PbSn2ZnO4 (I4mm) was studied in SevenNet-l3i5 (machine-learned potential), where its shear modulus (Hill average) equals 14.58 GPa, its Young's modulus (Hill average) equals 38.56 GPa, its Poisson's ratio (Hill average) equals 0.323, its longitudinal speed of sound in a polycrystal equals 2.949 km/s, its transverse speed of sound in a polycrystal equals 1.509 km/s and its elastic Debye temperature equals 189.9 K.

BiLa4Sb (Cmmm) was studied in GGA-PBE, where its formation energy equals -0.8 eV/atom.

When RuBaO3 (R-3m) at ambient pressure is measured, the volume is 13.78 Å³/atom (diffraction). cubic perovskite RuBaO3 (P = 4 GPa) was studied in MACE-MPA-0 (machine-learned potential), where its volume equals 13 Å³/atom.

Within DFT-LDA, Zn2PBr (R3m) (+1% biaxial strain in the (0001) plane) is found to have an energy relative to the unstrained cell of 1.820 meV/atom and a mean in-plane stress, positive in tension of 1.500 GPa.

A 2D sheet of MoSSe (in-plane strain: +2.4%, biaxial) was studied in PET-OMAD-S (machine-learned potential), where its lowest optical phonon at the zone centre (negative if imaginary) equals 118.7 cm⁻¹.

Within PET-OMat-S (machine-learned potential), GaTa (P4/mmm) (remark: without LO-TO splitting) is found to have a highest zone-center phonon frequency of 218 cm-1.

Within GGA-PBE, CoNi3Si4 (Pm) (at 8 GPa) is found to have a volume of 12 Å³/atom.

In the lab, AlSb (F-43m) shows a band gap of 1.62 eV (300 K). wurtzite AlSb was studied in WC, where its calculated band gap equals 1.0 eV.